First-principles data

M08-SO run on RbSeO4F (P-1) finished: theoretical band gap = 9.0 eV
HSEsol+SOC run on V2ReS6 (Cm), +0.75% uniaxial strain along [010] finished: density of states within about 0.2 eV of the Fermi level = 0.300 states/eV per atom
r²SCAN+D3(BJ) run on C2 N2 Se1 (Cmce, #64) finished: volume = 20 Å³ per atom [experiment: C2 N2 Se1 (Pbca): volume 18.94 Å³/atom (200 K, diffraction)]
GGA-PBEsol run on Fe5CoPd2Ni2 (P4/mmm), +2% biaxial strain in the (001) plane finished: density of states within about 0.2 eV of the Fermi level = 0.888 states/eV per atom, spin polarisation near the Fermi level = -64.94 %, largest spin moment on one atom = 2.920 μB, energy relative to the unstrained cell = 2.690 meV/atom, mean in-plane stress, positive in tension = 2.481 GPa
MACE-MPA-0 (machine-learned potential) run on Ag1 Nb4 (Fmmm, #69) finished: bulk modulus = 167 GPa
r²SCAN run on Co4 Ge2 La1 Sc3 Si2 (I4mm, #107) finished: volume = 17 Å³ per atom
PET-OMat-S (machine-learned potential) run on Hg2 Mg3 S4 Se1 (I-4m2, #119) finished: lowest optical phonon at the zone centre (negative if imaginary) = 17.14 cm⁻¹
GGA-PBEsol run on Ag2HgSiSTe3 (Cm) finished: mean electron mass = 0.09 electron masses